Benchmark for K3Sb(NO3)3F3 (Cmc21)

### Volume
| source | value | notes |
|---|---|---|
| r²SCAN | 15 Å³/atom | calculated |
| expt. | 15.19 Å³/atom | diffraction |